{"compound": "tetragonal KAg2PS4", "space_group": "I-42m", "method": "DFT-PBE", "theoretical band gap [eV]": 1.22, "experiment": "optical gap = 2.92 eV (at an unstated temperature, from a Tauc plot)"}
{"compound": "monoclinic FeRuTe4", "space_group": "P21/c", "method": "DFT (r2SCAN)", "bulk modulus B [GPa]": 106}
{"compound": "triclinic BeSiB2O6", "space_group": "P1", "method": "hybrid DFT (HSE06)", "ΔH_f [eV/atom]": -2.61}
{"compound": "trigonal Tl2Ca3(CN2)4", "space_group": "P-3m1", "method": "r²SCAN+rVV10", "ΔH_f [eV/atom]": -0.72}
{"compound": "trigonal HgSb2O6", "space_group": "P-31m", "method": "r²SCAN+rVV10", "V/N [Å³ per atom]": 13.1}
{"compound": "La2MgCoO6", "space_group": "P21/c", "system": "double counting: following, kelvin: 600", "method": "PBEsol+DMFT at 600 K, paramagnetic", "PM-phase electronic gap within DMFT [eV]": 0.6, "max. long-lived local moment m_z (DMFT, PM phase) [Bohr magnetons]": 1.0, "largest DMFT instantaneous local moment m_inst along the spin quantisation axis [Bohr magnetons]": 1.54}
{"compound": "alpha-NaVO3", "space_group": "C2/c", "method": "DFT (r2SCAN)", "ε_∞ (r2SCAN)": 3.17}
{"compound": "triclinic CH3SeCl3", "space_group": "P-1", "method": "r²SCAN+D4", "ΔH_f [eV/atom]": -0.35}
{"compound": "cubic perovskite LiBaF3", "method": "PBE0", "theoretical band gap [eV]": 9.50, "experiment": "band gap = 9.8 eV"}
{"compound": "Rb2O", "space_group": "Pnma", "method": "an optimally tuned hybrid (PBE-based, with a spin-orbit correction)", "theoretical difference between the minimum direct gap and the fundamental gap with the optimally tuned hybrid functional [eV]": 0.00}
{"compound": "trigonal In2HfSe4", "space_group": "P3m1", "method": "DFT (r2SCAN)", "V/N [Å³ per atom]": 29.1}
{"compound": "ilmenite-type MgSnO3", "space_group": "R-3", "method": "r²SCANh", "theoretical E_g (direct) [eV]": 4.71, "calculated density [g/cc]": 5.67, "energy above the lowest-energy combination of other phases [meV atom⁻¹]": 11}
{"compound": "(POBr3)2(Br2)", "space_group": "P-1", "method": "r²SCAN+D4", "theoretical E_g (direct) [eV]": 2.48}
{"compound": "tetragonal K2NiPtF6", "space_group": "P4/m", "method": "r²SCAN linear response", "magnon velocity v_m calculated by the linear-response method [km/s]": 74.7}
{"compound": "tetragonal RbLiSiP2", "space_group": "P4222", "method": "r²SCAN+rVV10", "calculated density [g/cc]": 2.68, "cohesive energy of the solid [eV/atom]": 3.54}
{"compound": "rhombohedral CuNbS2", "space_group": "R3m", "method": "DFT-PBEsol", "total magnetic moment per atom [Bohr magnetons per atom]": 0.00}